First-principles data

Within DFT (r2SCAN), hexagonal AgRb5Te3 (space group P-62m, #189) (remark: doubtful) is found to have a mh* (harmonic average over directions) of 2.880 m₀. Within DFT (PBEsol), trigonal AlCu2GaO4 (space group P-3m1, #164) (remark: doubtful) is found to have a mh* (harmonic average over directions) of 7.835 m₀. Within PBEsol+D3, In2PBr (space group R3m) is found to have a mh* (harmonic average over directions) of 0.555 m₀. Within DFT-LDA, Ce2SnO6 (space group P-3m1) (remark: doubtful) is found to have a mh* (harmonic average over directions) of 1.950 m₀. 15R-SiC (space group R3m) (+1% biaxial strain in the (0001) plane, other dimensions held) was studied in mBJ, where its mh* (harmonic average over directions) equals 0.610 m₀. Experiment gives unstrained SiC (4H, P63mc) a hole mass of 1 m_e (300 K). Within DFT (r2SCAN), trigonal BaCd2P2 (space group P-3m1, #164) ((11-20) biaxial strain, ε∥ = +1%, ε⊥ = 0) is found to have a mh* (harmonic average over directions) of 0.187 m₀. BiOCl (space group P4/nmm) (on the lattice of YOCl) was studied in DFT (PBE) (remark: doubtful), where its mh* (harmonic average over directions) equals 1.179 m₀. Within DFT (r2SCAN), HfZrO4 (space group P-4m2) (on the lattice of HfTiO4) is found to have a mh* (harmonic average over directions) of 0.973 m₀. Within DFT (PBE), orthorhombic CuS4TlY2 (space group Cmcm, #63) is found to have a mh* (harmonic average over directions) of 0.680 m₀. orthorhombic MoO9W2 (space group Cmmm, #65) (+2% axial strain along [010] at fixed cross-section) was studied in DFT (PBEsol) (remark: doubtful: the gap is so narrow that the bands may be inverted), where its mh* (harmonic average over directions) equals 1.859 m₀. rhombohedral Al3As2Ga2P3 (space group R3m, #160) ((0001) biaxial strain, ε∥ = +1.5%, ε⊥ = 0) was studied in PBEsol+D3, where its mh* (harmonic average over directions) equals 0.218 m₀. tetragonal BiHfKO6Sr (space group P4_2/mmc, #131) was studied in LAK, where its mh* (harmonic average over directions) equals 1.482 m₀. BaSrHf2O6 (space group P4/mmm) was studied in DFT (PBE) (remark: doubtful), where its mh* (harmonic average over directions) equals 1.270 m₀. tetragonal ordered Sn0.5Ge0.5S2 (space group I-4, #82) (uniaxial strain ∥ [100]: +0.8%) was studied in DFT (PBE) (remark: doubtful), where its mh* (harmonic average over directions) equals 0.612 m₀. Within DFT (PBE), tetragonal MgO4SnZn2 (space group P-42m, #111) (+1.6% axial strain along [001] at fixed cross-section) (remark: doubtful) is found to have a mh* (harmonic average over directions) of 1.720 m₀. Within revPBE, monoclinic Ge2SeSn2Te3 (space group Cm, #8) (uniaxial strain ∥ [001]: -2%) is found to have a mh* (harmonic average over directions) of 0.361 m₀. Within DFT-LDA, ScGa2AlO6 (space group R3) (-0.75% biaxial strain in the (0001) plane) is found to have a mh* (harmonic average over directions) of 2.054 m₀, an elastic strain energy of 1.638 meV per atom and a ⟨σ∥⟩ (tension positive) of -3.673 GPa. δ-GaSe (space group P63mc) (+0.5% uniaxial strain along [11-20]) was studied in r2SCAN+D3(BJ), where its mh* (harmonic average over directions) equals 0.305 m₀, its elastic strain energy equals 0.163 meV per atom and its σ (uniaxial, tension positive) equals 0.449 GPa. When GaSe (P63mc) is measured, the hole mass is 2.16 m_e (film, 1 layer, in the basal plane, room-temperature ARPES). tetragonal BiHf2NaO6 (space group P4/mmm, #123) was studied in PBE+U (remark: doubtful), where its mh* (harmonic average over directions) equals 1.669 m₀. Within DFT (PBEsol), tetragonal GeO8Ti2Zr (space group I-4m2, #119) is found to have a mh* (harmonic average over directions) of 1.789 m₀. Within PW91, monoclinic Br8CdLi3Na3 (space group C2/m, #12) ((100) in-plane biaxial strain of +0.75%) (remark: doubtful) is found to have a mh* (harmonic average over directions) of 1.512 m₀. Within GFN1-xTB (tight binding), alpha-N4Si3 (space group P31c, #159) (uniaxial strain ∥ [0001]: -0.8%) is found to have a mh* (harmonic average over directions) of 2.485 m₀, an elastic strain energy of 0.624 meV per atom and a σ (uniaxial, tension positive) of -2.229 GPa. zinc-blende ClCu (space group F-43m, #216) was studied in PBE+U, where its mh* (harmonic average over directions) equals 0.950 m₀, its Hill shear modulus equals 12.19 GPa, its VRH Young's modulus equals 33.31 GPa, its stiffness matrix element C11 equals 50.18 GPa and its stiffness matrix element C12 equals 37.26 GPa. When it is measured, the hole mass is 2 m_e (experimental value from a literature table), the shear modulus is 8.78 GPa (zincblende, Hill average from single-crystal stiffnesses, ultrasonic pulse), the Young's modulus is 24.8 GPa, the C11 is 45.4 GPa (sphalerite) and the C12 is 36.3 GPa (single crystal, 300 K). Within PBE+D3(BJ), GaAlN2 (space group R3m) is found to have a mh* (harmonic average over directions) of 0.502 m₀.